r²SCAN run on SrIn3Ga2 in Immm finished: atomic volume = 25.4 Å^3/atom
r²SCAN run on Ba2ZnSn in Fm-3m finished: atomic volume = 36.7 Å^3/atom
r²SCAN run on TiPdPb in F-43m finished: atomic volume = 20.5 Å^3/atom
r2SCAN+rVV10 run on BaLa4Se5 in C2/m finished: atomic volume = 29.3 Å^3/atom
r2SCAN+rVV10 run on C16H19NO3 in P-1 finished: atomic volume = 8.5 Å^3/atom
r²SCAN run on K4PuO6 in R-3c finished: atomic volume = 18.2 Å^3/atom
r²SCAN run on Na2BaPa2O7 in I4/mmm finished: atomic volume = 16.4 Å^3/atom
r²SCAN run on Pt3Zn2 in P4/mmm finished: atomic volume = 14.4 Å^3/atom
r²SCAN run on Ra2PoO5 in C2/c finished: atomic volume = 18.1 Å^3/atom
r²SCAN run on Sc5Ni4Pt in P4/mmm finished: atomic volume = 16.0 Å^3/atom
r2SCAN+rVV10 run on YAlSe3 in Cm finished: atomic volume = 27.6 Å^3/atom
r2SCAN+U run on Mg2CoTa2O8 in C2/c finished: atomic volume = 11.1 Å^3/atom
r2SCAN+rVV10 run on Sr2USe4 in Pbam finished: atomic volume = 30.0 Å^3/atom
r2SCAN+rVV10 run on BeGeSb2 in I-42d finished: atomic volume = 25.1 Å^3/atom
r²SCAN run on SrAu5Zn2 in Immm finished: atomic volume = 20.1 Å^3/atom
r²SCAN run on Mn3Fe2 in P4_132 finished: atomic volume = 13.1 Å^3/atom
r²SCAN run on Ba2PdSi3 in Fmmm finished: atomic volume = 25.7 Å^3/atom
r²SCAN run on Na2VOF5 in P1 finished: atomic volume = 15.5 Å^3/atom
r2SCAN+rVV10 run on double perovskite Cs2BiCuCl6 in Fm-3m finished: atomic volume = 28.2 Å^3/atom
r²SCAN run on Ca3Y3Sn4 in Amm2 finished: atomic volume = 29.6 Å^3/atom
r2SCAN+rVV10 run on C5H5AgClN5O4 in P-1 finished: atomic volume = 10.4 Å^3/atom; vs measured: volume 10.72 Å³/atom (113 K, diffraction)
r²SCAN run on YbAG garnet finished: atomic volume = 10.6 Å^3/atom; vs measured: volume 10.58 Å³/atom (293 K, diffraction)
r²SCAN run on MoRh6Pt2 in C2/m finished: atomic volume = 14.2 Å^3/atom
r²SCAN run on Ti6TaSn in Amm2 finished: atomic volume = 17.8 Å^3/atom